Calculations on Pt₅Mn (space group No. 65) (+2% equibiaxial strain in (010), other strain components zero) with DFT (PBEsol) (remark: doubtful: two programs disagree under PBEsol) yield a strain energy of 19.54 meV per atom. Calculations on lanthanum zirconate (La₂Zr₂O₇) (space group No. 12) with DFT (PBEsol) yield a polycrystalline shear modulus in the Voigt-Reuss-Hill approximation of 22.62 GPa, a Young's modulus (Voigt–Reuss–Hill average) of 63.06 GPa, a ν_VRH of 0.394, an isotropic aggregate V_P of 5.173 km s⁻¹ and a transverse acoustic velocity v_T in polycrystalline form of 2.164 km s⁻¹. Experiment gives La2Zr2O7 (Fd-3m) a Young's modulus of 236.2 GPa (polycrystal, 95.5% dense, pulse-echo), a Poisson's ratio of 0.28, a longitudinal speed of sound of 6.371 km/s (polycrystal, 98.75% dense, ultrasonic reflection) and a transverse speed of sound of 3.72 km/s (polycrystal, 98.75% dense, ultrasonic reflection). Experiment gives La2Zr2O7 (pyrochlore, Fd-3m) a shear modulus of 94.2 GPa (ceramic, 298 K, fully dense value, ultrasonic pulse-echo). With AM05, we obtain for Pt₃AgCa₂ (space group No. 166) a DOS within ~0.2 eV of E_F of 0.551 states/eV per atom. With DFT (PBEsol), we obtain for Ca₃S₂Se (space group No. 164) a Debye temperature derived from elastic moduli of 409.2 K. With DD-RSH-CAM, we obtain for BiInS3 (space group P21/m) (-1.6% biaxial strain in the (010) plane) a calculated lowest direct bandgap of 2.367 eV. As measured, BiInS3 (Pnma) has a band gap of 1.3 eV (film, 500 nm, optical absorption). Calculations on magnesium hexafluorosilicate (MgSiF₆) (space group No. 225) with DFT (PBEsol) yield a polycrystalline shear modulus in the Voigt-Reuss-Hill approximation of 48.21 GPa, a Young's modulus (Voigt–Reuss–Hill average) of 122.4 GPa, an elastic tensor component C11 of 211.5 GPa, an elastic tensor component C12 of 26.70 GPa and an elastic tensor component C44 of 30.22 GPa. With HSE06 hybrid DFT, we obtain for SnMgCuAgTe₄ (space group No. 82) (+2% strain applied along the [001] axis) a calculated lowest direct bandgap of 0.863 eV, a strain energy of 1.144 meV per atom and a longitudinal stress in uniaxial tension (+) or compression (−) of 0.592 GPa. With DFT (PBEsol), we obtain for hexagonal titanium diboride (uniaxial [11-20] strain of -2.25%, laterally clamped) a calculated band gap E_g of 0.0 eV. Measurements on unstrained TiB2 (P6/mmm) find a band gap of 0 eV (a metal, no gap). Calculations on InTeS (space group No. 63) (under 3 GPa pressure) with PET-OMAD-S (machine-learned potential) yield a lowest zone-centre optic mode frequency (negative when imaginary) of 38.27 cm⁻¹. Calculations on AgAlSe2 (space group P3m1) (-1.5% biaxial strain in the (0001) plane) with r2SCAN meta-GGA yield a strain energy of 4.215 meV per atom and a half-trace of the in-plane stress tensor (compression negative) of -2.114 GPa. With r2SCAN meta-GGA, we obtain for Ni₂PdPtSi₂ (space group No. 99) an atomic volume of 13 Å³/atom. With r2SCAN meta-GGA, we obtain for CaLi₄P₂ (space group No. 166) a m_e* of 0.45 m₀. With HSE06 hybrid DFT, we obtain for NaSrN (space group No. 107) a theoretical density of 3.957 g/cm³, a mean nearest-neighbour (NN) spacing of 2.396 Å, an a-axis lattice constant of 3.733 Å, a lattice constant c of 7.504 Å and a mean radius of the first coordination shell around the sodium site of 2.361 Å. With r2SCAN meta-GGA, we obtain for PdKRbBr₄ (space group No. 47) (+3.38% shear deformation between [001] and [100]) (remark: without LO-TO splitting) a top zone-centre optical mode of 245 cm⁻¹. Calculations on Ca₂MgF₆ (space group No. 162) (uniaxial [0001] strain of +3%, laterally clamped) with r2SCAN meta-GGA yield a mean nearest-neighbour (NN) spacing of 2.101 Å, a shortest F nearest-neighbour distance of 2.052 Å and a largest F–ligand distance in the first coordination shell of 2.270 Å. With HISS, we obtain for Mg₂CaEuBa₂ (space group No. 139) (remark: not the ground state) a DOS within ~0.4 eV of E_F of 0.889 states/eV per atom, a spin polarization ratio near the Fermi energy of -1.50 % and a maximum spin magnetic moment on a single atom of 7.107 μB.